crystal; space group; case; theory; remark; result; measured
GePb₂Sn; P3m1; -1.6% (0001) biaxial strain; HSE03; -; volume 34.4 Å³/atom; -
ClCs₂I₃Mg; Immm; -; PBEsol+D3(BJ); -; "highest zone-centre vibration of the computed cell 274.8 cm⁻¹; energy of mixing from Cs2MgCl4 and Cs2MgI4 in the I4/mmm structure -5.104 meV/atom"; -
CaLi₂Si; F4̄3m; -; LDA; -; formation energy -0.32 eV/atom; -
Cu2Sb-type AlGeMn; P4/nmm; -2% strain applied along the [001] axis; WC; -; magnetic moment 0.64 μB/atom; unstrained AlGeMn (Cu2Sb type, P4/nmm): saturation moment per atom 0.567 μB (spontaneous moment)
BeCu₂GeSe₄; I4̄2m; -; HSE06; -; calculated band gap 0.83 eV; -
In3GaAl2P2As4; P1; -; PBEsol; doubtful; static dielectric constant 14.2; -
Ge₂Ti₃Zr; I4mm; -; PBEsol; -; bulk modulus 135 GPa; -
Nb2W3Mo4; P-3m1; +1% biaxial strain in the (0001) plane, other dimensions held; PBEsol; -; "density of states within about 0.2 eV of the Fermi level 0.502 states/eV per atom; energy relative to the unstrained cell 5.911 meV/atom; mean in-plane stress, positive in tension 5.791 GPa"; -
Mg₂N₂Zn; I4/mmm; -; rev-vdW-DF2; doubtful: it includes the strain energy of another functional's geometry; formation energy -0.59 eV/atom; -
SnTe₄Zn₃; P4̄3m; -; HSE06; -; "elastic constant C11 49.42 GPa; elastic constant C12 33.73 GPa; elastic constant C44 -7.19 GPa"; -
Mg₃SeTe₂; I4̄m2; -; PET-MAD-S 1.6+D3(BJ) (machine-learned potential); -; bulk modulus 40 GPa; -
CdHg₃O₆Zn₂; P1; -; PBEsol; -; "transverse speed of sound in a polycrystal 1.194 km/s; elastic Debye temperature 164.0 K"; -
F₆KTa; R3̄m; -; GW (G₀W₀@HSE06); -; calculated band gap 11.24 eV; -
BaBiO2I; I4mm; +6.75% shear strain between [100] and [001]; M08-HX; -; calculated band gap 5.56 eV; -
W; Im3̄m; -; PET-OMAD-S (machine-learned potential); -; volume 15.7 Å³/atom; volume 15.85 Å³/atom (diffraction)
C₂HfMo₃N₄Zr₂; Amm2; -; PET-OMat-S (machine-learned potential); -; highest zone-centre vibration of the computed cell 699.8 cm⁻¹; -